HSE06 predicts that orthorhombic LaErS$_{3}$ in Pnma (remark: 4f levels left out) has a calculated bandgap of 1.6 eV. Experimentally, it has a band gap of 1.6 eV (diffuse reflectance).
HSE06 predicts that cubic Th$_{2}$U$_{2}$N$_{7}$ in Fd$\bar{3}$m has a calculated bandgap of 0.0 eV.